Calculated properties

SevenNet-l3i5 (machine-learned potential) run on IrN2 in Pnnm (remark: without LO-TO splitting) finished: highest-frequency Γ mode without LO–TO splitting = 743 cm-1
DFT (r2SCAN) run on MgZn3S2Se2 in R3m, +0.5% uniaxial strain along [0001] (remark: without LO-TO splitting) finished: highest-frequency Γ mode without LO–TO splitting = 378 cm-1
DFT (PBEsol) run on Cs3AsS3 in R3m (remark: without LO-TO splitting) finished: highest-frequency Γ mode without LO–TO splitting = 359 cm-1
DFT (PBEsol) run on ZrPt5 in Cmmm (remark: without LO-TO splitting) finished: highest-frequency Γ mode without LO–TO splitting = 209 cm-1
hybrid DFT (HSE06) run on Na2MgPbSe4 in I-4, at 1 GPa (remark: without LO-TO splitting) finished: highest-frequency Γ mode without LO–TO splitting = 309 cm-1
DFT (r2SCAN) run on Cs5F4Cl in C2/m (remark: without LO-TO splitting) finished: highest-frequency Γ mode without LO–TO splitting = 200 cm-1
SevenNet-0 (machine-learned potential) run on SnY in Cmcm (remark: without LO-TO splitting) finished: highest-frequency Γ mode without LO–TO splitting = 134 cm-1
DFT (r2SCAN) run on AlNaS2 in R-3m, at the lattice parameters of AgAlS2 (remark: without LO-TO splitting) finished: highest-frequency Γ mode without LO–TO splitting = 491 cm-1
DFT (PBEsol) run on CaPbO2S in P4mm (remark: without LO-TO splitting) finished: highest-frequency Γ mode without LO–TO splitting = 478 cm-1
DFT (PBEsol) run on Ga2Co3Sr in P6/mmm, at the lattice parameters of SrIr3Ga2 (remark: without LO-TO splitting) finished: highest-frequency Γ mode without LO–TO splitting = 222 cm-1
hybrid DFT (HSE06) run on TaAlBa2O6 in Fm-3m (remark: without LO-TO splitting) finished: highest-frequency Γ mode without LO–TO splitting = 798 cm-1
hybrid DFT (HSE06) run on Ag2Zr in I4/mmm (remark: without LO-TO splitting) finished: highest-frequency Γ mode without LO–TO splitting = 187 cm-1
DFT (PBEsol) run on TaAgCl6 in R-3 (remark: without LO-TO splitting) finished: highest-frequency Γ mode without LO–TO splitting = 372 cm-1
hybrid DFT (HSE06) run on RhCu3Al4 in P4/mmm (remark: without LO-TO splitting) finished: highest-frequency Γ mode without LO–TO splitting = 354 cm-1
SOGGA run on Ag5W in R32 (remark: without LO-TO splitting) finished: highest-frequency Γ mode without LO–TO splitting = 190 cm-1
PET-OMat-S (machine-learned potential) run on Ag2LiSbS4 in I-4, uniaxial strain ε = -0.5% along [110] (remark: without LO-TO splitting) finished: highest-frequency Γ mode without LO–TO splitting = 342 cm-1
PET-OMat-S (machine-learned potential) run on CuAg2Mo2 in I4mm, at 4 GPa (remark: without LO-TO splitting) finished: highest-frequency Γ mode without LO–TO splitting = 223 cm-1
DFT (PBEsol) run on AlInBSb3 in Cm (remark: without LO-TO splitting) finished: highest-frequency Γ mode without LO–TO splitting = 541 cm-1
MACE-MPA-0 (machine-learned potential) run on Nb4W in I4/m (remark: without LO-TO splitting) finished: highest-frequency Γ mode without LO–TO splitting = 220 cm-1
DFT (PBEsol) run on LaCu4In in F-43m (remark: without LO-TO splitting) finished: highest-frequency Γ mode without LO–TO splitting = 228 cm-1
rev-vdW-DF2 run on GaAs in P4/nmm (remark: doubtful: the pseudopotential, basis or grid may have caused an error; without LO-TO splitting) finished: highest-frequency Γ mode without LO–TO splitting = 219 cm-1; vs expt.: GaAs (F-43m): highest zone-centre phonon 267.5 cm⁻¹ (zone-centre TO phonon)
PET-OMat-S (machine-learned potential) run on ZnAuHfMg in F-43m (remark: without LO-TO splitting) finished: highest-frequency Γ mode without LO–TO splitting = 239 cm-1
DFT (r2SCAN) run on L12 TaCo3 in Pm-3m, +1.5% biaxial strain in the (001) plane (remark: without LO-TO splitting) finished: highest-frequency Γ mode without LO–TO splitting = 271 cm-1
rVV10 run on 1T-Sc2CCl2 in P-3m1 (remark: without LO-TO splitting) finished: highest-frequency Γ mode without LO–TO splitting = 578 cm-1
DFT (r2SCAN) run on Ni2Mo3V3 in R32 (remark: without LO-TO splitting) finished: highest-frequency Γ mode without LO–TO splitting = 310 cm-1
PET-MAD-S 1.6 (machine-learned potential) run on Cs4Au2PBi in Amm2 (remark: without LO-TO splitting) finished: highest-frequency Γ mode without LO–TO splitting = 300 cm-1
DFT (r2SCAN) run on SrBaGe in F-43m (remark: without LO-TO splitting) finished: highest-frequency Γ mode without LO–TO splitting = 115 cm-1
DFT (PBEsol) run on Ga2CaS2Se2 in Cccm, at the lattice parameters of SrGa2S2Se2 (remark: without LO-TO splitting) finished: highest-frequency Γ mode without LO–TO splitting = 359 cm-1
DFT (PBEsol) run on ω-Nb in P6/mmm (remark: without LO-TO splitting) finished: highest-frequency Γ mode without LO–TO splitting = 198 cm-1
DFT (r2SCAN) run on L12 Co3Cr (remark: without LO-TO splitting) finished: highest-frequency Γ mode without LO–TO splitting = 293 cm-1
DFT (r2SCAN) run on MoWO5 in Amm2 (remark: without LO-TO splitting) finished: highest-frequency Γ mode without LO–TO splitting = 759 cm-1
PET-MAD-S 1.6 (machine-learned potential) run on TaVWSi6 in Fmm2 (remark: without LO-TO splitting) finished: highest-frequency Γ mode without LO–TO splitting = 423 cm-1